Simulation summary

As measured, Zr3N4 (I-43d) has a volume of 10.94 Å³/atom (diffraction). Zr3N4 [P63/m, no. 176] was studied in PBE, where its volume equals 17.3 Å³/atom.

Within r2SCAN+rVV10, Tl2PbF6 [Fm-3m, no. 225] is found to have a volume of 17.7 Å³/atom.

Within r2SCAN+U+rVV10, Fe2TiI6 [C2/m] is found to have a volume of 33.1 Å³/atom.

ScCo4Cu [F-43m, no. 216] was studied in r2SCAN, where its volume equals 12.7 Å³/atom.

Measurements on BaBeF4 (Pnma) find a volume of 13.59 Å³/atom (diffraction). BaBeF4 [I41/a] was studied in r2SCAN, where its volume equals 14.0 Å³/atom.

Within PBE, Sc4Sb2O [I4/mmm, no. 139] is found to have a volume of 20.2 Å³/atom.

Sc3Ni3As2S [P-62m, no. 189] was studied in PBE, where its volume equals 15.0 Å³/atom.

Within PBEsol, AcNpO4 [P21/c, no. 14] is found to have a volume of 15.3 Å³/atom.

stannite Cu2CdSnS4 [I-42m, no. 121] was studied in r2SCAN+rVV10, where its volume equals 20.9 Å³/atom.

Within r2SCAN+rVV10, TlB3O6 [C2] is found to have a volume of 11.7 Å³/atom.

Within r2SCAN, MgFeNi2B2 [P62, no. 171] is found to have a volume of 10.0 Å³/atom.

LaSbSe [P4/nmm, no. 129] was studied in r2SCAN+rVV10, where its volume equals 27.9 Å³/atom.